* RuNi3Ge2Si2 (space group Pm), -3% biaxial strain in the (001) plane: revTPSS mean density of states in a window of roughly ±0.2 eV centred on EF 0.224 states/eV per atom, strain energy per atom 23.08 meV atom⁻¹, mean in-plane normal stress in the tension-positive convention -9.786 GPa
* AgCu5AlSn (space group R3m): DFT-PBEsol mean density of states in a window of roughly ±0.2 eV centred on EF 0.251 states/eV per atom
* ZrTiSi2 (space group Pmn21), +1% biaxial strain in the (010) plane: optB88-vdW mean density of states in a window of roughly ±0.2 eV centred on EF 0.306 states/eV per atom
* LaFeO3 (space group Pm-3m): DFT (LDA) mean density of states in a window of roughly ±0.2 eV centred on EF 0.431 states/eV per atom, spin polarization P close to the Fermi level -54.58 %, largest local magnetic moment (spin contribution) 2.743 Bohr magnetons [measured: LaFeO3 (orthorhombic perovskite, Pnma): ordered moment 4.6 μB (for Fe)]
* TiNbCu4 (space group F-43m), under biaxial strain of +2% in the (001) plane: DFT (LDA) mean density of states in a window of roughly ±0.2 eV centred on EF 1.665 states/eV per atom, strain energy per atom 6.877 meV atom⁻¹, mean in-plane normal stress in the tension-positive convention 4.322 GPa
* ε-HfH2 (space group I4/mmm): DFT (LDA) mean density of states in a window of roughly ±0.2 eV centred on EF 0.166 states/eV per atom, average Fermi velocity 5.185 10⁵ m/s, Hill shear modulus 36.39 GPa, Young's modulus E in the Hill approximation 101.8 GPa, elastic stiffness constant C11 272.1 GPa, elastic stiffness constant C12 117.9 GPa
* La2CrFeO6 (space group P4/mmm): vdW-DF-cx (remark: not the ground state) mean density of states in a window of roughly ±0.2 eV centred on EF 0.435 states/eV per atom, spin polarization P close to the Fermi level 7.40 %, largest local magnetic moment (spin contribution) 2.738 Bohr magnetons
* Fe2CoCu (space group Pmmm): DFT-PBEsol mean density of states in a window of roughly ±0.2 eV centred on EF 0.932 states/eV per atom, average Fermi velocity 2.757 10⁵ m/s, spin polarization P close to the Fermi level -36.44 %, largest local magnetic moment (spin contribution) 2.405 Bohr magnetons